Bi2InO6Y (Pc, No. 7), -1.2% (001) biaxial strain
functional: PET-OMat-S (machine-learned potential)
volume: 15.0 A^3/atom

cytosine monohydrate (C4H7N3O2) (P21/c)
functional: DFT-LDA
m_h* (harmonic average over directions): 4.726 m_e

SeY (F-43m, No. 216)
functional: r2SCAN meta-GGA
bulk elastic modulus: 55 GPa
lab value: SeY (Fm-3m): bulk modulus 82 GPa (powder, high-pressure energy-dispersive XRD)

PbRbTe2 (I4/mcm, No. 140)
functional: DFT (PBEsol)
volume: 35.9 A^3/atom